## LiPt2Al in Fm-3m, (110) face
DFT (r2SCAN) results
specific surface energy: 1.4 J/m²

## LaPtSb in F-43m
DFT (r2SCAN) results
calculated E_g: 0.3 eV

## Cs2SnBrF5 in I4mm
hybrid DFT (HSE06) results
calculated min. direct gap: 5.29 eV

## Y2B2Cl in P-6m2, face: (0 0 1)
PBE, with faces that PET-OMat relaxed and DFT didn't results
nanoparticle formation energy at a size of 5 nm, from slabs relaxed only with a machine-learned interatomic potential: -0.923 eV/atom

## GdPt2 in Fd-3m
DFT (r2SCAN) results
formation energy from the elements: -1.1 eV/atom
experimental value: formation enthalpy -1.036 eV/atom (powder, direct synthesis calorimetry)

## CaMo2N3 in R3m, (01-12) surface
r2SCAN+rVV10 results
specific surface energy: 1.8 J/m²

## Li2Pd in P6/mmm
DFT (r2SCAN) results
magnetic moment per atom: 0.0 μ_B/atom

## BaSrCu8 in Cmcm
DFT (PBE) results
ρ: 6.51 g cm⁻³
formation energy with respect to competing phases: 15 meV per atom
cohesive energy E_c: 3.22 eV/atom
electronic density of states at the Fermi level N(E_F): 0.43 per eV per atom

## 4H-SiC, doped with 10^17.8 cm⁻³ Al, grown at 2000 °C with anion share 1
VASP (PBEsol with hybrid band edges) results
log10 of the hole concentration in cm⁻³: 15.75
decimal logarithm of the compensation charge density in cm⁻³: 14.33
log₁₀(solubility/cm⁻³): 20.11
thermodynamic supersaturation: -1.64 eV

## Si: silicon with 2 C and 1 H added, and 2 Si removed, in charge state +1, structure b9d3d7
Our DFT code (PBEsol) results
total energy change from the initial state: -1.72 eV

## fourfold-coordinated vacancy adjacent to one Al dopant in polar HfO2 at Δμ(O) = −2 eV
Our DFT code (r2SCAN, Freysoldt) results
remark: Fermi level 2 eV below the conduction edge
formation energy E_f: 4.34 eV

## BaCaPb in Pnma
DFT (r2SCAN) results
formation energy from the elements: -0.8 eV/atom

## Tl2O2(CO3) in Cmcm
r2SCAN+rVV10 results
cell volume per atom: 12 A^3/atom

## C dopant in Al36Ga12N48 under an applied strain of −2%
HSE (32% exact exchange) with Kumagai-Oba charge correction results
depth of the (+/−) charge transition level: 1.23 eV
correlation energy U of the defect center: -0.493 eV

## hexagonal boron nitride doped with carbon at the B(0,1) and N(-1,-1) sites under an applied strain of (−0.5, −0.5)%
r2SCAN ΔSCF energy and orbital transition dipole, with a fixed refractive index results
inverse radiative decay rate: 11.6 ns

## Ge: the Ge(001) surface with 1 Cl, 1 Ge, 1 S and 2 H added, structure 3ece2c
DFT (r2SCAN) results
total energy change from the initial state: -3.36 eV